DFT results

Pb3MoO6 (C2/m), biaxial ε∥ = -2%, (001) plane by HSE12s → computed energy band gap 2.12 eV
P2S3 (Pnma) by r2SCAN+D3(BJ) (remark: doubtful: it includes the strain energy of another functional's geometry) → E_f -0.09 eV atom⁻¹ [experiment: P2S3 (phase not stated): formation enthalpy -19.2 kcal/mol (298 K)]
PbGa2 (I4/mmm) by BEEF-vdW → atomic volume 24.6 A^3/atom
CsHgNO3Cl2 (P63/mmc), -0.5% biaxial strain in the (10-10) plane by DFT-r2SCAN → computed energy band gap 3.47 eV [experiment: unstrained CsHgNO3Cl2 (P63/mmc): band gap 3.1 eV]
Au2ZnGa3 (P-4m2) by DFT-HSE06 → DOS within ~0.4 eV of EF 0.297 states/eV per atom
In2Al5P3As4 (R3m), at 2 GPa by DFT-PBEsol → computed energy band gap 0.65 eV
C28H32ZnO9 (C2) by DD-r2SCANH → computed lowest direct band-gap energy E_dir 5.321 eV
Ti2In3 (P4/m) by DFT-HSE06 → atomic volume 19.7 A^3/atom
Ca2HfSnPN3 (Pm) by MACE-MPA-0 (machine-learned potential) → Voigt–Reuss–Hill shear modulus 52.00 GPa, E_Hill 131.4 GPa, VRH Poisson's ratio 0.263, vL (polycrystal) 5.194 km/s, speed of sound (shear waves, polycrystal) 2.945 km/s, Debye temperature from elastic wave velocities 390.2 K
Ti2MoWAg6Al6 (Fmmm), ε_[010] = -1.2%, uniaxial by EAM (force field) → atomic volume 17.2 A^3/atom
KLaRu2O6 (P4/mmm) by SevenNet-l3i5 (machine-learned potential) → lowest zone-center optical phonon frequency (negative if imaginary) 41.07 cm⁻¹
Mn2Rh3Ge (P63/mmc) by DFT-PBEsol (remark: not the ground state) → atomic volume 14.7 A^3/atom